How well do first-principles methods describe Ba2P2Se6 (P21/c)?

Volume. Calculations give 30.39 Å³/atom with PET-OMat-S (machine-learned potential), 27.8 Å³/atom with PBEsol, 28.68 Å³/atom with MACE-MPA-0+D3(BJ) (machine-learned potential), 29.62 Å³/atom with r²SCAN, 30.17 Å³/atom with PBE, 28.64 Å³/atom with r2SCAN+rVV10 and 30.57 Å³/atom with MACE-MPA-0 (machine-learned potential). Experiment gives 28.68 Å³/atom (diffraction).